Calculated properties

compound & space group & system & method & result & experiment \\
\hline
trirutile Li2CrF6 & P42/mnm & - & PBE+U & net magnetization 0.22 μB/atom & - \\
trigonal NbSi3C2Ge2 & P3m1 & - & DFT (PBE) & volume 14.5 Å^3/atom & - \\
CdPTe3 & C2/m & +2.4% biaxial strain in the (001) plane & PBEsol+D3(BJ) & hole eff. mass (directional harmonic avg.) 0.411 m_e & - \\
alpha-Mg2SiO4 & - & - & DFT (PBEsol) & m_e* 0.41 m_e & - \\
VSn2 & P6422 & +1.2% uniaxial strain along [0001] & PET-OMat-S (machine-learned potential) & volume 19.9 Å^3/atom & unstrained VSn2 (Fddd): volume 20.24 Å³/atom (diffraction) \\
Mg2GeSiO6 & R3 & -1% biaxial strain in the (0001) plane & rigid-ion Morse (force field) & strain energy 3.010 meV atom⁻¹; avg. in-plane stress (+ = tension) -5.119 GPa & - \\
Li2ZrN2 & P-3m1 & - & HSE06@PBE & calculated lowest direct bandgap 3.677 eV & - \\
trigonal PtCu2 intermetallic & P-3m1 & +1.5% biaxial strain in (0001), no Poisson relaxation & PET-MAD-S 1.6 (machine-learned potential) & strain energy 7.550 meV atom⁻¹; avg. in-plane stress (+ = tension) 5.910 GPa & - \\